Computed values

Q: What does PBEsol give for Zr3CN2 [P-3m1] (-1.5% biaxial strain in the (11-20) plane)?
A: The volume per atom is 11.9 Å3/atom.

Q: What does PBEsol give for a sheet of WSSe?
A: The CBM depth below vacuum is 3.69 eV.

Task: estimate the MACE-MPA-0 (machine-learned potential) result for Hf$_2$CoNi$_3$Si$_4$ [C222, orthorhombic] (remark: without LO-TO splitting).
Answer: top zone-centre optical mode 479 1/cm

Q: What does optB88-vdW give for Bi$_2$O$_2$S [R-3m, rhombohedral]?
A: The volume per atom is 19.7 Å3/atom.

Task: estimate the AM05 result for Pd2Ni2GeSi3 [Pm].
Answer: E$_f$ -0.50 eV per atom

Q: What does LDA (VWN) give for β-Mg$_2$Si?
A: The calculated energy gap is 0.16 eV.
In the lab, Mg2Si (Fm-3m) shows a band gap of 0.77 eV (extrapolated to 0 K).

Q: What does PBEsol give for CsSnI$_2$Br perovskite [P4/mmm, tetragonal] (remark: without LO-TO splitting)?
A: The top zone-centre optical mode is 50 1/cm.

Task: estimate the LDA result for LiNi$_6$P$_4$ [P-6m2, hexagonal].
Answer: E$_f$ -0.65 eV per atom

Q: What does PET-OMat-S (machine-learned potential) give for TaRu$_2$Al [P4/mmm, tetragonal] (+1.8% shear strain between [100] and [001])?
A: The lowest optical phonon frequency at Γ (imaginary shown as negative) is 126.5 1/cm.

Q: What does PBEsol give for ordered W$_{0.8}$Mo$_{0.2}$N [P-6m2, hexagonal] (-0.8% biaxial strain in the (0001) plane)?
A: The lattice strain perpendicular to the (0001) planes is 0.581 %.

Task: estimate the PBE+D4 result for α-LiAlO2 [R-3m] (+1.5% biaxial strain in the (0001) plane).
Answer: calculated energy gap 5.98 eV

Q: What does GFN1-xTB (tight binding) give for 2H-WS2 [P63/mmc] (-1.5% biaxial strain in the (0001) plane)?
A: The hole conductivity effective mass (directional harmonic mean) is 0.705 mₑ, the total energy per atom referenced to zero strain is 5.915 meV atom⁻¹ and the average in-plane normal stress (+ tensile, − compressive) is -3.799 GPa.
In the lab, WS2 (single layer, P63/mmc) shows a hole mass of 0.4 m_e (monolayer, film, 110 K, ARPES).

Q: What does r2SCAN give for Ti$_3$VO$_8$ [Cm, monoclinic]?
A: The maximum spin magnetic moment on a single atom is 0.979 Bohr magnetons.

Q: What does r2SCAN+SOC give for Zn$_2$SbI [P-6m2, hexagonal]?
A: The DOS(E$_F$) is 0.279 states/eV per atom and the average v$_F$ is 6.746 10⁵ m/s.

Task: estimate the LDA result for ordered PbS$_{0.5}$Te$_{0.5}$ [Pm, monoclinic].
Answer: volume per atom 29.9 Å3/atom

Q: What does WC give for Cu3Co [Imm2]?
A: The net magnetization is 0.35 μB per atom.

Q: What does PBEsol give for Ti4AlC2As [P-6m2] (+1% uniaxial strain along [1-100])?
A: The calculated energy gap is 0.00 eV.

Q: What does r2SCAN give for bcc In?
A: The volume per atom is 26.7 Å3/atom.
Measurements on In (I4/mmm) find a volume of 25.49 Å³/atom (diffraction).

Q: What does PBEsol give for half-Heusler TiPtGe?
A: The calculated energy gap is 0.89 eV.

Task: estimate the PBEsol result for Ga$_6$N$_5$P [Cm, monoclinic] (+4.5% uniaxial strain along [010], other dimensions held).
Answer: total energy per atom referenced to zero strain 20.90 meV atom⁻¹ and σ (uniaxial, tension positive) 11.47 GPa

Task: estimate the r2SCAN result for HfTi3O8 [Imm2].
Answer: calculated energy gap 2.52 eV

Q: What does GFN1-xTB (tight binding) give for B2NAs [R3m]?
A: The volume per atom is 9.7 Å3/atom.

Task: estimate the r2SCAN result for ordered Cd$_{0.5}$Zn$_{0.5}$O [P3m1, trigonal] (-1.5% biaxial strain in the (0001) plane, other dimensions held).
Answer: average nearest-neighbour interatomic distance 2.028 angstrom, shortest O nearest-neighbour distance 1.926 angstrom and maximum distance from O to its first-shell neighbors 2.189 angstrom

Task: estimate the LDA result for ordered Mg$_{0.25}$Cd$_{0.25}$Zn$_{0.5}$O [Pm, monoclinic] (-0.8% biaxial strain in the (001) plane).
Answer: hole conductivity effective mass (directional harmonic mean) 0.419 mₑ